With DFT (LDA), we obtain for Ti2Ag (P63/mmc) (remark: doubtful) an average volume per atom of 16.1 Å³/atom. As measured, Cl4 Cs2 Cu1 (Pnma) has a volume of 32.88 Å³/atom (diffraction). With DFT (LDA), we obtain for Cl4 Cs2 Cu1 (No. 139) an average volume per atom of 27.3 Å³/atom. Calculations on As1 Ga1 In1 P1 (No. 160) with DFT (r2SCAN) yield an average volume per atom of 24.3 Å³/atom. Measurements on LaTe (Fm-3m) find a volume of 33.22 Å³/atom (diffraction). With PET-OMat-S (machine-learned potential), we obtain for rock-salt LaTe an average volume per atom of 34.1 Å³/atom. Calculations on Al1 As4 Ga2 In1 (No. 115) (-2.25% [110] uniaxial strain) with DFT-PBEsol yield an average volume per atom of 24.0 Å³/atom. Calculations on hexagonal Co2Ge with MACE-MPA-0 (machine-learned potential) yield an average volume per atom of 11.7 Å³/atom. Calculations on Al1 Ga1 In1 P3 (No. 44) with revPBE yield an average volume per atom of 23.1 Å³/atom. With SevenNet-0 (machine-learned potential), we obtain for Cd1 Hg1 S4 Zn2 (No. 156) ((0001) biaxial strain, ε = +1.2%) an average volume per atom of 23.7 Å³/atom. With SCAN, we obtain for O6 Si2 Sn1 (No. 21) (at p = 2.5 GPa) an average volume per atom of 15.6 Å³/atom. Calculations on Ge5 S1 Se1 Te3 (No. 8) (+3% [010] uniaxial strain) with DFT (r2SCAN) yield an average volume per atom of 26.0 Å³/atom. With GFN1-xTB (tight binding), we obtain for C4 Sc1 Ti3 (No. 65) an average volume per atom of 10.0 Å³/atom. With DFT (r2SCAN), we obtain for Pd4 S5 Se3 (No. 146) ((0001) biaxial strain, ε = +1.6%) an average volume per atom of 18.7 Å³/atom.